Formula & Space group & Case & Functional & Result & measured \\
\hline
Mg4Mo2O9 & P-3c1 & no spin & HSE & theoretical least direct gap 1.52 eV; density 4.61 g/cm³ & - \\
Sn4TeS3 & Pm & - & HSE & theoretical least direct gap 1.12 eV; theoretical band gap with spin-orbit coupling 0.70 eV & - \\
orthorhombic SrNH & Pnma, #62 & - & r²SCAN & theoretical least direct gap 2.46 eV & - \\
spinel HgAl$_2$S$_4$ & - & - & HSE & theoretical least direct gap 2.37 eV; theoretical band gap with spin-orbit coupling 2.34 eV & - \\
trigonal BaCu$_4$S$_4$ & P$\bar{3}$m1, #164 & - & r²SCANh & theoretical least direct gap 0.08 eV; theoretical band gap with spin-orbit coupling 0.06 eV; density 5.25 g/cm³; energy above competing phases 142 meV/atom & - \\
orthorhombic NaTeF$_5$ & Pnma, #62 & - & HSE & theoretical least direct gap 6.88 eV; theoretical band gap with spin-orbit coupling 6.77 eV & - \\
monoclinic Cu$_2$CdSiTe$_2$S$_2$ & C2, #5 & - & HSE & theoretical least direct gap 1.66 eV; theoretical band gap with spin-orbit coupling 1.58 eV; density 5.18 g/cm³; energy above competing phases 54 meV/atom & - \\
monoclinic Ba$_3$Ge$_2$S$_7$ & P2$_1$/c, #14 & - & HSE & theoretical least direct gap 3.65 eV; theoretical band gap with spin-orbit coupling 3.50 eV & - \\
monoclinic Cu$_2$MgSiSe$_2$S$_2$ & C2, #5 & - & HSE & theoretical least direct gap 2.49 eV & - \\
chalcopyrite AgGaSe$_2$ & - & - & HSE & theoretical least direct gap 1.39 eV; theoretical band gap with spin-orbit coupling 1.33 eV; density 5.54 g/cm³; energy above competing phases -64 meV/atom & band gap = 1.83 eV, band gap = 1.83 eV, density = 5.84 g/cm³ (chalcopyrite, X-ray) \\
orthorhombic RbO$_2$ & Immm, #71 & - & r²SCAN & theoretical least direct gap 0.63 eV & - \\
trigonal Rb$_2$LiAlH$_6$ & P$\bar{3}$m1, #164 & - & r²SCANh & theoretical least direct gap 3.82 eV; theoretical band gap with spin-orbit coupling 3.67 eV; density 2.41 g/cm³; energy above competing phases -19 meV/atom & - \\
monoclinic InVO4 & C2/m & - & HSE & theoretical least direct gap 4.68 eV & - \\
monoclinic Mg$_2$Si$_2$Sb$_3$P & C2, #5 & - & HSE & theoretical least direct gap 1.38 eV; theoretical band gap with spin-orbit coupling 1.28 eV; density 3.80 g/cm³; energy above competing phases 106 meV/atom & - \\
monoclinic As$_2$TeSe$_2$ & P2$_1$/c, #14 & - & HSE & theoretical least direct gap 1.85 eV; theoretical band gap with spin-orbit coupling 1.62 eV & As2TeSe2 (amorphous): optical gap = 1.01 eV (optical absorption edge) \\
sulvanite-type Cu$_3$NbS$_4$ & - & - & r²SCANh & theoretical least direct gap 2.96 eV; theoretical band gap with spin-orbit coupling 2.47 eV; density 4.11 g/cm³; energy above competing phases -78 meV/atom & - \\